Task: estimate the PBE result for BeCd2SSe2 (Imm2).
Answer: unit-cell parameter a 3.966 Å, b 12.25 Å, c-axis lattice parameter 5.835 Å, mass per unit volume 4.965 g/cm³, mean nearest-neighbour (NN) spacing 2.349 Å and shortest nearest-neighbor distance 2.240 Å

Task: estimate the HSE06 result for a neutral missing Sn atom (site 1 of 2) in LiSbSn₂O₆ (#146) (30-atom cell) (remark: doubtful: the step to a band edge, which was taken from another method's bands, may not hold here).
Answer: calculated energy separation between the highest filled and lowest empty states 0.000 eV

Q: What does PBEsol give for a neutral missing S atom (site 4 of 4) in Sn₄S₅TeSe₂ (#8) (24-atom cell, from the pure elements)?
A: The energy of formation is 1.36 eV.

Q: What does PBE give for a (001)-oriented film of FeB (about 8 Å thick, with Ni for the outermost Fe)?
A: The average DOS within approximately ±0.2 eV of the Fermi level is 0.576 states/eV per atom, the electron spin polarization in an energy window around EF is -28.02 % and the largest atomic spin magnetic moment is 1.914 μB.

Q: What does r2SCAN give for In2Ga2AlP2As3 (Cm)?
A: The directionally averaged hole effective mass (harmonic mean) is 0.177 m_e and the ΔH_mix relative to In₄AlP₂As₃ (Cm) and Ga₄AlP₂As₃ (Cm) is 13.18 meV per atom.

Task: estimate the LAK result for the (100) surface plane of N-melilite (Y₂Si₃N₄O₃) (7.6 Å film).
Answer: ionisation energy 4.52 eV

Q: What does r2SCAN+D3(BJ) give for a sheet of Th2SeS5 (Pm) (1 layer)?
A: The mean nearest-neighbour (NN) spacing is 2.508 Å, the thickness between the outermost atoms is 6.433 Å, the unit-cell parameter a is 4.154 Å and the b is 5.456 Å.

Task: estimate the PET-OMat-S (machine-learned potential) result for the (0001) surface plane of C40 TaGe₂ (11.2 Å film).
Answer: E_surf 1.48 J/m²

Q: What does PET-MAD-S 1.6 (machine-learned potential) give for ZrTi2N3 (I4/mmm)?
A: The V/N is 10.6 A^3/atom.

Task: estimate the PBE+D3(BJ) result for GeS₂ (#137).
Answer: unit-cell parameter a 3.486 Å, c-axis lattice parameter 10.84 Å, mass per unit volume 3.446 g/cm³, mean nearest-neighbour (NN) spacing 2.250 Å and average layer-to-layer distance 5.421 Å
When GeS2 (P42/nmc) is measured, a = 3.469, c = 10.975 Å (powder, Rietveld refinement). When GeS2 (orthorhombic, Fdd2) is measured, the density is 3.01 g/cm³.

Task: estimate the PBEsol result for a N substitutional on O in AlYO₃ (#167) (8.33% N).
Answer: net magnetic moment of the simulation cell (spin only) 1 μB and largest atomic spin magnetic moment 0.688 μB

Task: estimate the LDA result for Si₃GeS₄Se₄ (#1).
Answer: electron effective mass m* 0.64 m_e